DFT results

BEEF-vdW run on PdSi₃P₂ (space group P1) finished: theoretical bandgap = 0.00 eV
HSE06 run on Cd₅S₃SeTe(1 0 0) slab (space group Imm2), thickness t = 4.3 Å finished: theoretical bandgap = 2.34 eV
r2SCAN+SOC run on SbP₅(0 0 1) slab (space group P2₁/m), thickness t = 16.3 Å finished: theoretical bandgap = 0.00 eV
N12-SX run on CaAuSb, film, in (101̄0) orientation,, ≈8 Å thick, Au → In substitution at the outermost Au sites finished: theoretical bandgap = 0.00 eV
PBEsol run on Ti₂Si(101̄0) slab (space group P6̄2m), thickness t = 11.8 Å finished: theoretical bandgap = 0.00 eV
HSE06 run on Sc₅SiSe₄(1 0 0) slab (space group I4/m), thickness t = 12.8 Å finished: theoretical bandgap = 0.00 eV
PBE0@PBE run on SnSSe (space group P6₃mc), two-dimensional crystal, 3L finished: theoretical bandgap = 1.84 eV; vs experiment: SnSSe (alloy, P-3m1): band gap = 1.59 eV (nanostructure, diffuse reflectance)
r2SCAN+SOC run on Ti2TaMo3 (space group P3m1), (11-20) surface, 9.1 Å film finished: theoretical bandgap = 0.00 eV
HSE06 run on KTlO₂(112̄0) slab (space group R3̄m), thickness t = 5.2 Å finished: theoretical bandgap = 2.80 eV
HISS+SOC run on Sc₃Au₂Zn₄ (space group C2/m) finished: theoretical bandgap = 0.00 eV
LDA run on AgGaP₂Se₅S (space group P1) finished: theoretical bandgap = 0.54 eV
r2SCAN run on InSn₅, film, in (010) orientation,, ~14 Å slab cut parallel to {110} of the tetragonal parent structure, with Pb occupying the outermost Sn sites finished: theoretical bandgap = 0.00 eV
HSE06 run on Cu2HgGeS3Se (space group Cm), (010) surface, 11.7 Å film finished: theoretical bandgap = 1.63 eV
HSE06 run on CaRhGa3 (space group I4mm), (100) surface, 12.6 Å film finished: theoretical bandgap = 0.00 eV
HSE06 run on HfNi₄P₂(0 0 1) slab (space group P4₂/mnm), thickness t = 5.3 Å finished: theoretical bandgap = 0.00 eV
HSE06 run on Hf₄CuGa(1 0 1) slab (space group P4/mcc), thickness t = 4.0 Å finished: theoretical bandgap = 0.00 eV
SOGGA run on CsClF (space group I4/mmm) finished: theoretical bandgap = 3.30 eV
HSE06 run on ScHfCoZn(1 1 0) slab (space group P4mm), thickness t = 9.0 Å finished: theoretical bandgap = 0.00 eV
r2SCAN run on Rh3Ga (space group I4/mmm), (100) surface, 5.7 Å film finished: theoretical bandgap = 0.00 eV
HSE12s run on MnPt₃Cu(0 0 1) slab (space group Cmcm), thickness t = 5.8 Å (remark: not the ground state) finished: theoretical bandgap = 0.00 eV
HSE06+D3(BJ) run on AcFBrI (space group R3m), two-dimensional crystal, 3L finished: theoretical bandgap = 4.41 eV
r2SCAN run on La2InGa (space group P4/mmm), (110) surface, 5.4 Å film finished: theoretical bandgap = 0.00 eV
PBEsol run on Cd5SSe4 (space group Immm), (100) surface, 3.9 Å film finished: theoretical bandgap = 1.51 eV
HSE06 run on YSiO (space group R-3m), (11-20) surface, 7.5 Å film finished: theoretical bandgap = 0.28 eV